First-principles data

1. Al2Ni5Fe [Pbam, no. 55]: r2SCAN magnetic moment 0.51 μB per atom
2. IrOs2(001) surface [Cmcm, no. 63]: r2SCAN work function 5.50 eV
3. vysotskite (PdS) [P42/m, no. 84]: evGW0 from r²SCAN least direct gap by evGW0 0.82 eV; vs measured: band gap 1.6 eV
4. half-Heusler BiRhHf: r2SCAN volume 21.6 Å³ per atom
5. CaTiO3 [R-3]: r2SCAN bulk modulus 150 GPa; vs measured: CaTiO3 (orthorhombic perovskite, Pnma): bulk modulus 181 GPa (300 K, high-pressure XRD equation of state)
6. CdDy5 [Cmmm, no. 65]: r2SCAN density 8.79 g/cm³, states at Fermi level 1.09 per eV per atom
7. ZrNBr [Pmmn]: r²SCAN+rVV10 magnetic moment 0.00 μB per atom
8. PbUF6 [Fm-3m]: r²SCAN+rVV10 density 4.69 g/cm³, energy above competing phases 146 meV/atom, cohesive energy 5.17 eV/atom